{"formula": "niobium arsenide", "sg": "I41md, tetragonal", "xc": "DFT (LDA)", "C44 [GPa]": 95.62, "ν (Hill average)": 0.275, "polycrystalline longitudinal sound velocity [km/s]": 6.191, "transverse sound velocity vt of the polycrystalline aggregate [km/s]": 3.451, "elastic-constant Debye temperature TD [K]": 446.8, "lab value": "Debye temperature = 450 K (Weyl semimetal phase, single crystal, calorimetric, thermal relaxation calorimetry)"}